Simulation summary

compound, symmetry, method, result, experimental value
LiMo2Al5, P4/mmm, r2SCAN, pressure coefficient of the highest zone-center phonon frequency 4.59 cm⁻¹ per GPa; Grüneisen parameter γ of the highest Γ-point mode 1.21; pressure coefficient of the highest-frequency Raman mode 4.39 cm⁻¹ per GPa; min. mode Gruneisen parameter at Γ (wavenumbers over 50 cm⁻¹) 1.20; hydrostatic bulk modulus 137 GPa, -
NaYCl4, P2/c, r2SCAN+rVV10, magnetic moment 0.0 μ_B/atom, -
matlockite-type SrClF, P4/nmm, r2SCAN, static ε_r 8, static permittivity 7 (along c)
RuIrBe2, Fm-3m, PBEsol, logarithmic average phonon frequency ω_log 16.7 meV; London magnetic penetration depth of the defect-free crystal 26 nm; coherence length ξ of the defect-free superconductor 147 nm; Fermi-surface variation of the superconducting energy gap Δ 55 %; λ × mean-squared phonon energy 389 meV², -